DFT results

Crystal & Symmetry & Functional & Result & experiment \\
\hline
BaCoP2O7 & P21/c & r2SCAN+U & volume 13.6 Å³/atom & BaCoP2O7 (P-1): volume = 12.73 Å³/atom (diffraction) \\
NiCu3 & P4/mmm & r²SCAN & volume 11.1 Å³/atom & - \\
BaSrRh4Sn2 & P-6m2 & r²SCAN & formation energy -0.49 eV/atom & - \\
Sc2ZrS3 & P63/mmc & r²SCAN & permittivity at 633 nm (ε1) -8.7; permittivity at 633 nm (ε2) 9.8 & - \\
TaRh2Au & P4/mmm & r²SCAN & plasma frequency 2.76 eV; rms Fermi velocity 6.21 ×10⁵ m/s; resistivity times mean free path 46.6 ×10⁻¹⁶ Ω m²; lowest plasma frequency 2.30 eV; highest plasma frequency 2.96 eV; resistivity times mean free path along best axis 41.7 ×10⁻¹⁶ Ω m² & - \\
Ba2MgBiSb & Cmc21 & r2SCAN shifted to the HSE06 gap + SOC & refractive index at 589 nm (along a) 3.96; refractive index at 589 nm (along b) 3.94; refractive index at 589 nm (along c) 3.93 & - \\
Ba2Pd3Zn5 & Ibam & r²SCAN & unscreened plasma energy of free electrons 3.77 eV; least unscreened plasma energy over polarisations 3.48 eV; lowest plasmon 9.99 eV; plasmonic quality −ε1/ε2 at 633 nm 0.69; sunlight absorbed by an opaque piece 34 %; daylight through a 10 nm film 32 % & - \\
NaInPaBr6 & P-31c & r2SCAN+rVV10 shifted to the HSE06 gap & refractive index at long wavelengths 1.83; electronic permittivity 3.35; refractive index at 589 nm 1.87; birefringence at long wavelengths 0.000; birefringence at 589 nm 0.001; Abbe number 26 & - \\
TaNiRuPt & Pmmm & r²SCAN & states at the Fermi level per eV per atom of its element (Ta 5d) 0.13; states at the Fermi level per eV per atom of its element (Ni 3d) 0.49; states at the Fermi level per eV per atom of its element (Ru 4d) 0.51; states at the Fermi level per eV per atom of its element (Pt 5d) 0.22 & - \\
PdAgZn5 & Imma & r²SCAN & interband ε2 (0.5 eV) 95; interband ε2 (0.75 eV) 49; interband ε2 (1 eV) 36; interband ε2 (1.25 eV) 29; interband ε2 (1.5 eV) 19; interband ε2 (2 eV) 14 & - \\
Mn2Ni4Zn3 & P-3m1 & r2SCAN + SOC & orbital moments (spins along [0.12 0.06 1], Mn) 0.010 μB; orbital moments (spins along [1 0.50 −0.03], Mn) 0.010 μB & - \\
Na2CeYS4 & P2/m & r²SCAN & magnetisation 0.061 T & - \\
titanium monoantimonide & P63/mmc & r²SCAN & formation energy -0.51 eV/atom & - \\
Ca2Pt3Ge4 & Cmce & r²SCAN & absorption of a small sphere in water (400 to 700 nm) 20 μm²/μm³; absorption of a small sphere in water (700 to 1350 nm) 5.3 μm²/μm³ & - \\
C14H11Cl2NO & P-1 & r2SCAN+rVV10 & field gradient Vzz (O) -17.1 ×10²¹ V/m²; field gradient's asymmetry (O) 0.20; quadrupole coupling size (O) 10.6 MHz; highest NQR line (O) 3.15 MHz; field gradient Vzz (N) -10.4 ×10²¹ V/m²; field gradient's asymmetry (N) 0.21 & - \\
NaTlMnCl4 & P21/m & r2SCAN+U+rVV10 & volume 26.9 Å³/atom & - \\